[revPBE+D3] magnesium thiogallate (MgGa2S4) (space group C2/c, No. 15): computed least direct gap = 2.23 eV
[BLYP, Reuss's bound, as under hydrostatic pressure] cobalt carbonate (CoCO3) (space group R-3c, No. 167): bulk modulus = 103 GPa [experiment: bulk modulus 125 GPa (calcite structure, powder, 300 K, high-pressure energy-dispersive XRD)]
[HSEsol] rock-salt potassium bromide: volume = 35.1 Å³/atom [experiment: volume 35.94 Å³/atom (diffraction)]
[PBE+D3] Mn2ZnAs2 (space group P-3m1, No. 164): formation energy = -0.05 eV/atom
[PBE+D3] nickel orthotellurate (Ni3TeO6) (space group R3, No. 146) (remark: D3 may have made this false): longitudinal speed of sound = 6.58 km/s, transverse speed of sound = 3.39 km/s, Debye temperature = 517 K
[DFT-PBEsol] Ba2CuTeO6 (space group C2/m): highest phonon at Γ with LO-TO splitting = 656 cm⁻¹
[r2SCAN+rVV10] K3B6O10Br (space group R3m, No. 160): cohesive energy = 6.10 eV per atom
[BEEF-vdW] CaBi2 (space group Cmcm): formation energy = -0.51 eV/atom
[vdW-DF3-opt2] Ba2GdInTe5 (space group Cmc21): formation energy = -1.34 eV/atom
[HSEsol] gadolinium hexaboride (GdB6) (space group Pm-3m, No. 221): bulk modulus = 186 GPa [experiment: bulk modulus 190 GPa (single crystal, 298 K, X-ray compression)]
[r2SCAN0] palladium iodate (Pd(IO3)2) (space group Pbca, No. 61): formation energy = -0.25 eV/atom
[DFT-HSE06] zinc-blende copper(I) bromide: static dielectric constant = 6.6 [experiment: static permittivity 7.9 (295 K)]
[PBE+D3] diaspore (aluminum oxyhydroxide): isotropic shear modulus = 117 GPa, isotropic Young's modulus = 281 GPa, isotropic Poisson's ratio = 0.195, elastic constant C11 = 330 GPa, elastic constant C12 = 89.7 GPa, elastic constant C13 = 76.2 GPa [experiment: shear modulus 117.2 GPa (by Brillouin spectroscopy, on a single crystal)]
[PBE0] LaVO4 (space group P21/c): computed band gap = 6.05 eV [experiment: optical gap 3.4 eV (roughly, from a Tauc plot that assumes an indirect gap, at room temperature, by diffuse reflectance, on a polycrystal)]
[HSE06+D3] rhombohedral titanium trifluoride: lattice constant a = 5.205 Å, lattice constant c = 13.870 Å [experiment: a = 5.426, c = 13.634 Å (VF3 type)]
[DFT-r2SCAN] ilmenite magnesium titanate, on the r2SCAN+D4 structure: electronic permittivity = 4.38
[DFT-PBEsol] Zn2GeO4 (space group R-3): formation energy = -1.61 eV/atom
[DFT-PBE] nickel chromite (NiCr2O4) (space group Fd-3m, No. 227): bulk modulus = 179 GPa [experiment: NiCr2O4 (I41/amd): bulk modulus 183 GPa (powder, 300 K, synchrotron XRD in helium-loaded diamond-anvil cell)]
[DFT (LDA)] body-centered tetragonal niobium dioxide (space group I41/a, No. 88): elastic constant C33 = 426 GPa, elastic constant C44 = 87.0 GPa, elastic constant C66 = 49.3 GPa [experiment: C33 388 GPa (low-temperature phase (distorted rutile), at low temperature), C44 94 GPa (295 K, ultrasonic velocities), C66 57 GPa (low-temperature phase (distorted rutile), at low temperature)]
[r2SCAN, corrected for spin-orbit coupling] wolframite-type magnesium tungstate (space group P2/c, No. 13): formation energy = -2.65 eV/atom [experiment: formation enthalpy -366.3 kcal/mol (298 K)]
[SCAN] rock-salt chromium nitride (space group Fm-3m, No. 225): elastic constant C33 = 646 GPa, elastic constant C44 = 170 GPa, elastic constant C66 = 170 GPa
[BEEF-vdW] eulytite (bismuth orthosilicate): bulk modulus = 53 GPa
[SCAN] Be3Mn4Si3O12S (space group P-43n, No. 218): lattice constant a = 8.238 Å [experiment: a = 8.25 Å (helvine)]
[DFT-HSE06] CsCl-type CsAu (space group Pm-3m): formation energy = -0.26 eV/atom